{"compound": "InGaNSb", "space_group": "Pmm2", "method": "PBEsol", "remark": "without LO-TO splitting", "maximum zone-center phonon frequency (no LO-TO splitting) [cm^-1]": 539}
{"compound": "cubic Ba2O6TiZr", "space_group": "Fm-3m", "system": "-1% (001) biaxial strain", "method": "PBEsol", "remark": "without LO-TO splitting", "maximum zone-center phonon frequency (no LO-TO splitting) [cm^-1]": 798}
{"compound": "trigonal AlGaNP", "space_group": "P3m1", "system": "+1% (0001) biaxial strain", "method": "LDA", "remark": "without LO-TO splitting", "maximum zone-center phonon frequency (no LO-TO splitting) [cm^-1]": 555}
{"compound": "tetragonal BaO3Ti", "space_group": "P4mm", "system": "[001] axis strained by +2.4%, remaining dimensions unchanged", "method": "SevenNet-0+D3(BJ) (machine-learned potential)", "remark": "without LO-TO splitting", "maximum zone-center phonon frequency (no LO-TO splitting) [cm^-1]": 588, "observed": "unstrained BaO3Ti (P4mm): highest zone-centre phonon = 519 cm⁻¹ (polycrystal, Raman)"}